DFT results

With OFR2, we obtain for YScSe in No. 129 ((001) plane strained biaxially by +1.6%, remaining dimensions unchanged) a calculated band-gap energy of 0.00 eV. With HSE, we obtain for trimanganese silicide (Mn₃Si) in No. 223 (at a pressure of 8 GPa) (remark: doubtful: the cell isn't fully relaxed) a calculated band-gap energy of 0.00 eV. Experimentally, Mn3Si (Fm-3m) at ambient pressure has a band gap of 0 eV (metallic, no gap). With HSEsol, we obtain for Pd₄Ge in No. 125 (at the lattice parameters of Au₄Ge) a calculated band-gap energy of 0.00 eV. Calculations on La₄NiO₈ in No. 65 (uniaxially strained by -1% along [001]) with LDA yield a calculated band-gap energy of 0.61 eV. With LDA, we obtain for Cs₂AuCuTe₂ in No. 12 (at the lattice parameters of Rb₂AuCuTe₂) a calculated band-gap energy of 1.13 eV. With GW (G₀W₀@PBE), we obtain for MgZnO2 in P3m1 a calculated band-gap energy of 3.58 eV. As measured, MgZnO2 (alloy, P63mc) has a band gap of 4.5 eV (film). Calculations on Mg2Pb4I11Br in Pm with rVV10 yield a calculated band-gap energy of 2.18 eV. With HSE, we obtain for Hf3Mn2Ag in P4/mmm a calculated band-gap energy of 0.00 eV. Calculations on Sb3Ga3N5As in P3m1 (+1% biaxial strain in the (0001) plane) with HSE06+D3(BJ) yield a calculated band-gap energy of 0.00 eV. Calculations on Ni4AgPdSn8 in C2/m (-3% biaxial strain in the (001) plane) with HISS yield a calculated band-gap energy of 0.00 eV. Calculations on LaScCu₂Ni₂ in No. 164 with revTPSS yield a calculated band-gap energy of 0.00 eV. Calculations on C6HI2N3O6 in C2 (at 1.5 GPa) with DD-RSH-CAM yield a calculated band-gap energy of 3.86 eV. Calculations on hcp gallium in No. 194 with HSE yield a calculated band-gap energy of 0.00 eV. When Ga (phase not stated) is measured, the band gap is 0 eV (a metal, no gap). Calculations on Rb₃SbBr₆ in No. 225 (at a pressure of 3 GPa) with PBEsol+D3(BJ) yield a calculated band-gap energy of 2.68 eV. With HSE12s, we obtain for ScRuCuSn in No. 216 (at the lattice parameters of ScCoCuSn) a calculated band-gap energy of 0.00 eV. With MS-B86bl, we obtain for lithium aluminum oxide (LiAlO₂) in No. 194 (at a pressure of 8 GPa) a calculated band-gap energy of 4.70 eV. Calculations on Cu₃Se₂ in No. 155 (at a pressure of 4 GPa) with r²SCAN yield a calculated band-gap energy of 0.00 eV. With AM05, we obtain for Cs₂TlAlCl₆ in No. 225 a calculated band-gap energy of 3.83 eV. With TM, we obtain for Sc₃InN₂ in No. 194 a calculated band-gap energy of 0.00 eV. Calculations on Bi2Ir2O7 in Fd-3m (+0.75% biaxial strain in the (111) plane) with r²SCAN yield a calculated band-gap energy of 0.00 eV. Experiment gives unstrained Bi2Ir2O7 (Fd-3m) a band gap of 0 eV (a metal, no gap). With r²SCAN, we obtain for Ti₅Pd₂NiSi₈ in No. 6 ((001) plane strained biaxially by +2%, remaining dimensions unchanged) a calculated band-gap energy of 0.00 eV. Calculations on CrOs₃ in No. 59 with vdW-DF-cx yield a calculated band-gap energy of 0.00 eV. With HSE, we obtain for Ag₃AuHg₂O₈ in No. 2 (uniaxially strained by -2% along [100]) a calculated band-gap energy of 1.92 eV. Calculations on La₂SbTe in No. 227 with GGA-PBEsol yield a calculated band-gap energy of 0.00 eV. Calculations on RbY₂TlSe₄ in No. 187 with r²SCAN yield a calculated band-gap energy of 2.08 eV. Calculations on Ag₄ScGaB₂S₈ in No. 5 with HSE yield a calculated band-gap energy of 2.77 eV. Calculations on Ge2TeS3 in C2 (+0.5% uniaxial strain along [010]) with HSEsol yield a calculated band-gap energy of 2.54 eV. With LDA, we obtain for CZGS (Cu₂ZnGeS₄) in No. 40 a calculated band-gap energy of 0.29 eV. When Cu2ZnGeS4 (phase not stated) is measured, the band gap is 1.95 eV. Calculations on FeCl2 in R-3m with LDA yield a calculated band-gap energy of 0.00 eV. Calculations on Mg3S2Te in P-3m1 with PBE0 yield a calculated band-gap energy of 1.55 eV. Calculations on PbPtO₄ in No. 10 (at the lattice parameters of SnPtO₄) with MS-B86bl yield a calculated band-gap energy of 0.30 eV. With MGGAC, we obtain for Pt₄NiHg in No. 123 (at the lattice parameters of Pt₄NiZn) a calculated band-gap energy of 0.00 eV.